| Formula | Symmetry | System | Theory | G0W0-corrected r2SCAN minimum direct band gap [eV] | Smallest vertical gap minus band gap by single-shot GW on r2SCAN orbitals [eV] | experimental value |
|---|---|---|---|---|---|---|
| AlZnAsSe | No. 160 | start: r²SCAN | G0W0 from r²SCAN | 2.76 | 0.00 | - |
| 8H-SiC | - | start: r²SCAN | G0W0 from r²SCAN | 4.21 | 1.19 | SiC (3C, F-43m): smallest direct gap = 6.0 eV (298 K) |
| C | Fd-3m | start: r²SCAN | G0W0 from r²SCAN | 7.60 | 1.84 | smallest direct gap = 7.12 eV (diamond, single crystal, 133 K, reflectance) |
| Zn2GeSiP4 | I-4 | start: r²SCAN | G0W0 from r²SCAN | 2.17 | 0.12 | - |
| PbCa2O4 | No. 55 | start: r²SCAN | G0W0 from r²SCAN | 3.31 | 0.19 | - |
| Na3Sr2SbO6 | C2/m | start: r²SCAN | G0W0 from r²SCAN | 4.95 | 0.03 | - |
| Zn2OS | No. 122 | start: r²SCAN | G0W0 from r²SCAN | 2.84 | 0.00 | - |
| Al14Ca12O33 | No. 82 | start: r²SCAN | G0W0 from r²SCAN | 4.02 | 0.00 | Al14Ca12O33 (C12A7, I-43d): band gap = 7.0 eV |
| GaBaF5 | No. 19 | start: r²SCAN | G0W0 from r²SCAN | 10.81 | 0.00 | - |
| ferroelectric orthorhombic ZrO2 | - | start: r²SCAN | G0W0 from r²SCAN | 5.97 | 0.15 | ZrO2 (monoclinic, P21/c): smallest direct gap = 5.3 eV (electron energy loss spectroscopy) |
| B6P | No. 166 | start: r²SCAN | G0W0 from r²SCAN | 3.63 | 0.27 | - |
| B3 MgSe | - | start: r²SCAN | G0W0 from r²SCAN | 4.63 | 0.00 | band gap = 4.05 eV (zinc blende, 300 K) |